According to HSE06@PBE, a (100) film of InGaAlAs3 (about 8 Å thick ({100} on the underlying tetragonal axes)) has a valence band maximum below the vacuum level of 5.36 eV. Experimentally, InS (Pnnm) has a volume of 23.29 Å³/atom (diffraction). According to MACE-MPA-0+D3(BJ) (machine-learned potential), hexagonal indium(II) sulfide (P-6m2, #187) has a volume of 27.0 Å3/atom. According to GGA-PBEsol, monoclinic Pd2PtNi12 (C2/m, #12) (remark: doubtful: it includes the strain energy of another functional's geometry) has an E_f of 0.08 eV atom⁻¹. According to optB88-vdW, a bcc elemental iron(001) slab (Im-3m, #229) (9.8 Å thick) has a magnetic moment per atom of 2.38 μB/atom. At the GGA-PBEsol level, orthorhombic GaSbSeTe2 (Imm2, #44) (remark: doubtful) shows a DOS near EF (about ±0.4 eV) of 0.371 states/eV per atom. According to GGA-PBEsol, the (001) surface of YSc2N3 (Immm) (14.7 Å film) has a workfunction of 3.59 eV. According to GGA-PBE, orthorhombic Ni3GeSi2 (Pmmn, #59) (remark: without LO-TO splitting) has a top zone-centre optical mode of 372 cm-1. At the GGA-PBEsol level, substitutional P on the C site (P(C)) (site 3 of 5) in monoclinic ordered Sn0.2Si0.8C (Cm, #8) (substituted fraction x = 1/15) shows a substitution energy E_sub of 1.89 eV. At the r²SCAN level, a neutral Zn self-interstitial (Zn(i)) in hexagonal KZnP (P63/mmc, #194) (in-plane strain: -1% biaxial, plane: (0001), cell size: 24 atoms, μi = μi(pure element)) (remark: doubtful: it includes the strain energy of another functional's geometry) shows a defect formation energy of 2.39 eV. According to LAK, the (100) surface of In5As2Sb3 (I-4m2) (4.6 Å film) (remark: doubtful: it includes the strain energy of another functional's geometry) has a specific surface energy of 0.39 J/m². At the GGA-PBEsol level, the (11-20) surface of HgZn2SeTe2 (P3m1) (4.3 Å film) shows a calculated Eg of 1.92 eV. In experiments on Si (Fd-3m), the volume is 20.02 Å³/atom (300 K, diffraction). According to r²SCAN, diamond cubic elemental silicon (Fd-3m, #227) has a volume of 20.2 Å3/atom. According to r²SCAN, a L10 NiFe(110) slab (P4/mmm, #123) (3.5 Å thick) (remark: doubtful: it includes the strain energy of another functional's geometry) has a specific surface energy of 2.48 J/m². According to r²SCAN, monoclinic GeSnSi2O8 (P2/m, #10) has a direction-averaged hole mass mh (harmonic mean) of 1.331 m0, a polycrystalline shear modulus in the Voigt-Reuss-Hill approximation of 159.4 GPa, an E_Hill of 399.6 GPa, a highest Gamma-point phonon wavenumber of the calculated cell of 922.5 cm-1 and a ΔE_mix vs. P2/m GeSi3O8 and P2/m GeSn3O8 of 75.83 meV/atom. Measurements on InAs (F-43m) find an ionisation energy of 5.3 eV (photoemission threshold). At the r²SCAN+D4 level, a cubic indium monoarsenide(001) slab (Pa-3, #205) (11.1 Å thick) shows a valence band maximum below the vacuum level of 5.00 eV. At the GGA-PBEsol level, N substituting for O (site 2 of 2) in SrTiO3 (P4/mmm) (under +1% of biaxial strain in the (001) plane, 1 in 18) shows a lattice parameter along the a axis of 3.935 angstrom, a cell length c of 3.896 angstrom, an average nearest-neighbor distance at the 2-coordinate dopant site of 1.945 angstrom and a relative change in volume per atom of 0.583 %. Experimentally, Ni (Fm-3m) has a saturation moment per atom of 0.6 μB (bulk). At the revPBE level, face-centered cubic nickel shows a magnetic moment per atom of 0.65 μB/atom. At the r²SCAN+D3(BJ)+SOC level, rhombohedral Sc2F3Br3 (R3, #146) (remark: doubtful: it includes the strain energy of another functional's geometry) shows an E_f of -3.11 eV atom⁻¹. According to r²SCAN, rhombohedral Nb4C3 (R-3m, #166) has a DOS near EF (about ±0.2 eV) of 0.377 states/eV per atom. According to GGA-PBEsol, the (100) surface of TiRuO4 (Cmmm) (9.7 Å film) has a specific surface energy of 1.20 J/m². At the LDA level, substitutional O on the P site (O(P)) in monoclinic NbAsP (C2/m, #12) (substituted fraction x = 1/12) (remark: doubtful: it includes the strain energy of another functional's geometry) shows a substitution energy E_sub of -0.88 eV. At the GGA-PBE level, a 2D sheet of Bi3Sb3Se3Te2S4 (remark: doubtful: it includes the strain energy of another functional's geometry) shows a mixing enthalpy ΔH_mix with respect to BiSbSeTe2 and BiSbSeS2 in the same 2D structure of 2.034 meV/atom. At the optB88-vdW level, a 2D sheet of monoclinic HfZrSn2S8 (Pm, #6) (1L nanosheet) shows a valence band maximum below the vacuum level of 6.95 eV. At the GGA-PBEsol level, a L10 PtFe(110) slab (7.6 Å thick) shows a magnetic moment per atom of 1.65 μB/atom.